Simulation summary

LiSrB3S6 (Cc) by r2SCAN+rVV10 => volume 20.5 Å³ per atom [measured: volume = 20.75 Å³/atom (diffraction)]
SrGeTeO₆ (P312) by r2SCAN => volume 13.5 Å³ per atom [measured: volume = 13.34 Å³/atom (diffraction)]
Ca₂Ga₂O₅ (Ima2) by r2SCAN => volume 12.1 Å³ per atom
B₆P (R3̄m) by r2SCAN => volume 8.7 Å³ per atom
YSc(BO₃)₂ (R3̄) by r2SCAN => volume 10.9 Å³ per atom
ceria (CeO₂) (Fm3̄m) by r2SCAN => volume 13.4 Å³ per atom [measured: volume = 13.19 Å³/atom (295 K, diffraction)]
AgMgFeF6 (P-31c) by HSE06 => volume 14.2 Å³ per atom
Ag₂Ga₂Se₃S (C2) by r2SCAN => volume 23.9 Å³ per atom
CaV2O5 (Pmmn) by r2SCAN => volume 12.4 Å³ per atom
NiAs-type PtBi (P63/mmc) by r2SCAN => volume 23.0 Å³ per atom [measured: volume = 22.13 Å³/atom (diffraction)]
AlSb2Se2Cl4 (P-1) by r2SCAN => volume 30.9 Å³ per atom
Zr₃P (Cmcm) by r2SCAN => volume 20.0 Å³ per atom
CuMnCl₃ (C2/c) by r2SCAN+U => volume 21.5 Å³ per atom
FeAsO3 (Pnma) by HSE06 => volume 10.8 Å³ per atom
Ba3ZnO4 (Pnma) by r2SCAN => volume 17.8 Å³ per atom
V6C5 (P3112) by r2SCAN => volume 9.7 Å³ per atom [measured: volume = 9.79 Å³/atom (diffraction)]
MgIn₂Te₂Se₂ (C2) by r2SCAN => volume 32.6 Å³ per atom
Fe2CoGe (F-43m) by r2SCAN => volume 11.5 Å³ per atom
K₂GeTe₄ (P2₁/c) by HSEsol => volume 36.8 Å³ per atom [measured: volume = 37.42 Å³/atom (diffraction)]
MgCoGa₂ (P2₁/c) by PBEsol => volume 14.8 Å³ per atom
ReAlGe (I4mm) by r2SCAN => volume 14.2 Å³ per atom
SrInAl (Pnma) by r2SCAN => volume 27.4 Å³ per atom
Si by r2SCAN => volume 20.2 Å³ per atom [measured: volume = 20.02 Å³/atom (diffraction)]
LiMgAuSn (F4̄3m) by r2SCAN+rVV10 => volume 17.9 Å³ per atom [measured: volume = 16.89 Å³/atom (diffraction)]